- (11$\bar{2}$0)-oriented ordered In$_{0.4}$Al$_{0.6}$P$_{0.6}$Sb$_{0.4}$ surface (No. 160), 4.2 Å film: LDA ionisation energy 5.61 eV
- Mg$_4$YPt$_5$ (No. 123): r²SCAN mean density of states in a window of roughly ±0.2 eV centred on E$_F$ 0.235 states/eV per atom
- In3Ga3N5As (Cm): mBEEF mean density of states in a window of roughly ±0.4 eV centred on E$_F$ 0.071 states/eV per atom
- ordered Sn$_{0.125}$Si$_{0.875}$C (No. 5), neutral native C interstitial, 48-atom cell: M06-HF (remark: doubtful) calculated maximum bandgap in the neighbourhood of the Fermi energy 5.910 eV
- silicon carbide (No. 8): LDA mean density of states in a window of roughly ±0.2 eV centred on E$_F$ 0.147 states/eV per atom
- Cu2ZnGeSe4 (Fmm2): PET-OMAD-S+D3(BJ) (machine-learned potential) cell volume per atom 20.7 A^3/atom [measured: Cu2ZnGeSe4 (I-42m): volume = 21.73 Å³/atom (diffraction)]
- Ga$_4$Al$_4$N$_7$P (No. 8), neutral vacancy on the Al sublattice (site 2 of 4), 32-atom cell, from the pure elements: r2SCAN+D4 (remark: doubtful: it includes the strain energy of another functional's geometry) E$_{form}$ 3.38 eV
- Ba$_4$Bi$_7$Sb (No. 10): r²SCAN (remark: doubtful: the cells may differ in a second way, such as a distortion that only some of them made, so their differences needn't come from the stated change) bulk modulus B 39 GPa